Calculations on TaSbSe5 (Cmcm) with PBE (remark: doubtful: it includes the strain energy of another functional's geometry) yield a formation enthalpy of 0.04 eV/atom. With rev-vdW-DF2, we obtain for InBSb2 (Pmma) a formation enthalpy of 0.48 eV/atom. With PBE, we obtain for ZrNiGe2 (Immm) a formation enthalpy of -0.30 eV/atom. With PW91, we obtain for Ag2InSn (Cmmm) a formation enthalpy of 0.04 eV/atom. With LDA, we obtain for GeSb2Se2Te2 (I-4m2) a formation enthalpy of -0.03 eV/atom. Calculations on 2H-AlN with PBE (remark: doubtful: it includes the strain energy of another functional's geometry) yield a formation enthalpy of -1.37 eV/atom. Experimentally, AlN (P63mc) has a formation enthalpy of -76.1 kcal/mol, or -1.65 eV/atom (298 K, dissociation pressure). Calculations on LaGaAl2Sb4 (Cm) with PBEsol (remark: doubtful: it includes the strain energy of another functional's geometry) yield a formation enthalpy of -0.21 eV/atom. Calculations on LiMnNbO4 (P4_322) with r2SCAN (remark: not the ground state; doubtful: it includes the strain energy of another functional's geometry) yield a formation enthalpy of -2.52 eV/atom. With PBEsol, we obtain for Ti2CdSi (Imma) a formation enthalpy of -0.31 eV/atom. Calculations on rhombohedral KNbO3 (R3m) with PBEsol yield a formation enthalpy of -2.61 eV/atom. As measured, KNbO3 (orthorhombic perovskite, Amm2) has a formation enthalpy of -1336 kJ/mol (powder, 298 K, oxide melt solution calorimetry with thermochemical cycle). With PBE, we obtain for η-Cu2In (P63/mmc) a formation enthalpy of 0.08 eV/atom. In experiments on it, the formation enthalpy is -24 kJ/mol (η). With r2SCAN, we obtain for Hg4SSe3 (Pm) (remark: doubtful: it includes the strain energy of another functional's geometry) a formation enthalpy of -0.27 eV/atom. With vdW-DF2, we obtain for NiCu2 (Fm-3m) a formation enthalpy of 0.39 eV/atom. With PBEsol, we obtain for In5GaN6 (P3m1) a formation enthalpy of -0.08 eV/atom. Calculations on Ge3SnTi2O9 (P4/mmm) with PBEsol yield a formation enthalpy of -1.73 eV/atom. With LDA, we obtain for AgIn3 (P-6m2) a formation enthalpy of 0.02 eV/atom. Calculations on WVC (Pna2_1) with r2SCAN yield a formation enthalpy of -0.38 eV/atom. Calculations on V2ZrSnH2 (Pmm2) with PET-OMat-S (machine-learned potential) (remark: doubtful) yield a formation enthalpy of -0.13 eV/atom. With PBE, we obtain for YScAlN3 (Cmmm) (remark: doubtful: it includes the strain energy of another functional's geometry) a formation enthalpy of -1.39 eV/atom. With PBE, we obtain for Cd8S4Se3Te (P3m1) a formation enthalpy of -0.59 eV/atom. Calculations on Eu6Zn23Sb (Fm-3m) with PBE+U yield a formation enthalpy of -0.22 eV/atom. Calculations on GaInN2 (R-3m) with PBEsol yield a formation enthalpy of -0.15 eV/atom. With PBE, we obtain for SiSn (P63mc) a formation enthalpy of 0.16 eV/atom. Calculations on ScTaFe3Pt3 (P-4m2) with rSCAN (remark: doubtful: it includes the strain energy of another functional's geometry) yield a formation enthalpy of -0.54 eV/atom.